Calculated properties

GGA-PBE gives FeCo9 (Amm2, orthorhombic) (uniaxially strained by -1% along [010]) a cell volume per atom of 10.9 Å³/atom.
GGA-PBEsol gives Co2IrPd2Si5 (P4mm, tetragonal) a calculated band gap Eg of 0.00 eV.
GGA-PBE gives GeZrO4 (P21/m) a ⟨d⟩ from the Ge site to its 4 NNs of 1.856 Å.
GFN1-xTB (tight binding) gives Co4GeSi3 (R3) (+1.5% uniaxial strain along [0001]) a strain energy per atom of 1.203 meV atom⁻¹ and a longitudinal stress in uniaxial tension (+) or compression (−) of 2.276 GPa.
GGA-PBEsol gives wurtzite CdTe (P63mc) a VRH shear modulus G of 13.80 GPa, a Young's modulus (Voigt–Reuss–Hill average) of 37.30 GPa, an elastic stiffness coefficient c11 of 61.07 GPa, an elastic stiffness coefficient c12 of 35.04 GPa and an elastic stiffness coefficient c13 of 28.22 GPa. Experiment gives CdTe (F-43m) a shear modulus of 14.2 GPa. Experiment gives CdTe (zincblende, F-43m) a Young's modulus of 37 GPa.
GGA-PBE gives ordered In0.5Ga0.5Te (I222, orthorhombic) (uniaxially strained by +2% along [100]) an a of 7.125 Å, a b lattice parameter of 8.324 Å, a c-axis lattice parameter of 8.422 Å, a density of 5.848 g/cm^3, an average nearest-neighbor distance ⟨dNN⟩ of 2.914 Å and a shortest Ga nearest-neighbour distance of 2.694 Å.
GGA-PBE gives Heusler Co2MnGa (uniaxially strained by -1.5% along [110]) a cell volume per atom of 11.6 Å³/atom.
EAM (force field) predicts that NiPt (Pm-3m, cubic) (remark: doubtful: the cell is unstable against strain in DFT) has a K0 of 207 GPa.
GGA-PBEsol predicts that Ni3Cu4 (C2/m) (+1% uniaxial strain along [010]) has an a of 8.247 Å, a b lattice parameter of 2.513 Å, a c-axis lattice parameter of 7.438 Å, a density of 9.310 g/cm^3, an average nearest-neighbor distance ⟨dNN⟩ of 2.463 Å and a shortest Ni nearest-neighbour distance of 2.439 Å.
GGA-PBEsol predicts that Pb3ZrTi2O9 (Pmm2) (+0.5% biaxial strain in the (001) plane) has an a of 3.977 Å, a b lattice parameter of 11.83 Å, a c-axis lattice parameter of 4.251 Å, a density of 7.910 g/cm^3, an average nearest-neighbor distance ⟨dNN⟩ of 2.020 Å and a shortest Ti nearest-neighbour distance of 1.757 Å.
GGA-PBE predicts that MnWSb2 (P-3m1) has a maximum spin magnetic moment on a single atom of 3.017 Bohr magnetons.
HSE06@PBE predicts that ZrSiO4 (Cmmm) has a calculated band gap Eg of 3.40 eV. As measured, ZrSiO4 (I41/amd) has a band gap of 7.1 eV (estimate from synchrotron-excited luminescence spectra).